First-principles data

SevenNet-0+D3(BJ) (machine-learned potential) gives CsCl-type LiBr a formation energy of -1.53 eV per atom. Experiment gives LiBr (Fm-3m) a formation enthalpy of -350.2 kJ/mol (298 K, thermochemical tables).